NbAl2Co (I4/mmm), AFM, alternating (110) planes
functional: PBEsol
volume: 14 Å³ per atom

Co2SbPO6 (Cmcm)
functional: PET-OMat-S (machine-learned potential)
remark: not the ground state
volume: 13 Å³ per atom

SrCdW2O8 (I-4)
functional: PET-MAD-S 1.6 (machine-learned potential)
volume: 14 Å³ per atom

Cu3Sn (P63/mmc), -1.2% biaxial strain in the (11-20) plane
functional: r2SCAN
volume: 14 Å³ per atom
measured: unstrained Cu3Sn (Cmcm): volume = 14.29 Å³/atom (293 K, diffraction)

LiPtNiGa (F-43m)
functional: HSE06
volume: 12 Å³ per atom

CaSiN2 (calcium silicon nitride) (I-42d)
functional: WC
volume: 12 Å³ per atom
measured: CaSiN2 (Pbca): volume = 12.11 Å³/atom (150 K, diffraction)

HfZr7N8O4 (Imm2)
functional: MACE-MPA-0 (machine-learned potential)
volume: 18 Å³ per atom

C6H8O4 (P-1)
functional: r2SCAN+D3(BJ)
volume: 9 Å³ per atom
measured: volume = 9.30 Å³/atom (150 K, diffraction)

GeSn4S2Te3 (I4/mmm)
functional: HSE06
volume: 28 Å³ per atom

Sn2Ge2SSe3 (I4/mmm), at 2 gigapascals
functional: GAM
volume: 26 Å³ per atom

ZrTaCSn (P-3m1)
functional: MACE-MPA-0 (machine-learned potential)
volume: 17 Å³ per atom

Pt2Si (diplatinum silicide) (I4/mmm), +1.2% (100) biaxial strain
functional: r2SCAN+D3(BJ)-ATM+SOC
volume: 15 Å³ per atom
measured: unstrained Pt2Si (I4/mmm): volume = 15.49 Å³/atom (diffraction)